Calculated properties

SnSi2O6 (#5)
functional: HSE06
calculated smallest direct gap: 5.454 eV

ordered In0.5Ga0.5Se (#187)
functional: PBE+D3
calculated smallest direct gap: 0.297 eV

GeZrO4 (#11), on the lattice of HfZrO4
functional: PBE
calculated smallest direct gap: 3.254 eV

Hf2ZrS2Se4, sheet
functional: PBE
calculated smallest direct gap: 0.715 eV

Cd6ZnSTe6 (#8), -0.5% biaxial strain in the (100) plane
functional: PBEsol
calculated smallest direct gap: 0.571 eV

lead chromate (#62)
functional: HSEsol
calculated smallest direct gap: 2.826 eV
expt.: PbCrO4 (P21/c): band gap = 2.3 eV

PbSi5N8 (F-43m)
functional: HSE06
calculated smallest direct gap: 3.788 eV

SnS2, sheet
functional: HSE06
calculated smallest direct gap: 2.688 eV

Ba2TiSnO6 (#225), +0.8% biaxial strain in the (001) plane
functional: PBE
calculated smallest direct gap: 2.994 eV

Li3VS4 (#215)
functional: HSEsol
calculated smallest direct gap: 3.248 eV

In2PAs (P-4m2)
functional: HSEsol
calculated smallest direct gap: 0.567 eV

wurtzite gallium antimonide
functional: r²SCAN
calculated smallest direct gap: 0.377 eV
expt.: GaSb (P63mc): band gap = 0.84 eV (nanostructure, monochromated valence EELS onset)

ordered Ga0.5Al0.5As (#8)
functional: r2SCANh
calculated smallest direct gap: 1.746 eV

Cs3LuCl3Br3 (R3m), at 1 GPa
functional: r²SCAN
calculated smallest direct gap: 5.213 eV

cubic SrTiO3 (Pm-3m), -3% biaxial strain in the (111) plane, other dimensions held
functional: GW (G₀W₀@PBE)
calculated smallest direct gap: 3.670 eV
expt.: unstrained SrTiO3 (perovskite, Pm-3m): smallest direct gap = 3.75 eV (ellipsometry)

tetragonal germanium dioxide, -4.5% uniaxial strain along [001]
functional: revPBE
calculated smallest direct gap: 1.956 eV
expt.: unstrained GeO2 (rutile, P42/mnm): band gap = 4.68 eV

ordered Hf0.5Zr0.5O2 (#115)
functional: r²SCAN
calculated smallest direct gap: 4.934 eV

CdZn2Se3 (P3m1), +0.5% uniaxial strain along [11-20]
functional: PBE0@PBE
calculated smallest direct gap: 2.401 eV

6H-zinc sulfide, +0.8% biaxial strain in the (0001) plane
functional: HSE06@PBE
calculated smallest direct gap: 3.343 eV
expt.: unstrained ZnS (6H, P63mc): band gap = 3.84 eV

ScYAl2O6 (#164), -1% biaxial strain in the (0001) plane
functional: GLLB-SC
calculated smallest direct gap: 7.396 eV

Ga5AlP6 (#156), -0.5% biaxial strain in the (0001) plane
functional: GLLB-SC
calculated smallest direct gap: 2.399 eV

ScGa2Al3N6 (#156)
functional: PBE
calculated smallest direct gap: 2.728 eV

KLiO (#194)
functional: PBE
calculated smallest direct gap: 2.545 eV

YGa2Al2N5 (Cm), on the lattice of YSc2Al2N5
functional: r²SCAN
calculated smallest direct gap: 2.028 eV